DFT results

At the r2SCAN meta-GGA level, hexagonal WN₂ (P6₄22) shows a volume of 20.7 Å³/atom. In experiments on WN2 (R-3m), the volume is 13.18 Å³/atom (diffraction).
At the r2SCAN meta-GGA level, Wadsley–Roth Nb₉VO₂₅ shows a volume of 13.6 Å³/atom.
According to r2SCAN+U, double perovskite Ca₂FeOsO₆ has a volume of 11.4 Å³/atom.
According to r2SCAN+rVV10, orthorhombic K₂NaInAs₂ (Ibam) has a volume of 28.7 Å³/atom. When it is measured, the volume is 29.26 Å³/atom (diffraction).
According to r2SCAN meta-GGA, Pd3Zn2Al (P-3m1) has a volume of 14.0 Å³/atom.
According to r2SCAN meta-GGA, rhombohedral AuCrSe₂ (R3̄m) has a volume of 22.5 Å³/atom.
At the r2SCAN meta-GGA level, triclinic CaB₄O₆F₂ (P1̄) shows a volume of 11.8 Å³/atom.
At the r2SCAN meta-GGA level, tetragonal CePd₂As₂ (I4/mmm) shows a volume of 19.2 Å³/atom.
At the r2SCAN+rVV10 level, BiGe5Te4 (I4/mmm) shows a volume of 26.1 Å³/atom.
At the r2SCAN meta-GGA level, triclinic SrSbF₇ (P1̄) shows a volume of 14.9 Å³/atom.
At the r2SCAN meta-GGA level, YSc2N3 (Immm) shows a volume of 12.5 Å³/atom.
At the r2SCAN meta-GGA level, langasite-type La₃Ga₅SnO₁₄ shows a volume of 13.3 Å³/atom. Experimentally, La3Ga5SnO14 (P321) has a volume of 13.19 Å³/atom (diffraction).
According to r2SCAN+U, NaV(SO4)2 (C2/m) has a volume of 12.3 Å³/atom. Experimentally, it has a volume of 12.30 Å³/atom (293 K, diffraction).
According to r2SCAN meta-GGA, monoclinic Pb₃(AsO₄)₂ (P2₁/c) has a volume of 15.4 Å³/atom. When it is measured, the volume is 15.04 Å³/atom (diffraction).
According to r2SCAN+rVV10, triclinic Pb(AsF₆)F (P1̄) has a volume of 12.7 Å³/atom. In the lab, it shows a volume of 13.17 Å³/atom (diffraction).
According to r2SCAN meta-GGA, rhombohedral NaEuS₂ (R3̄m) has a volume of 23.8 Å³/atom.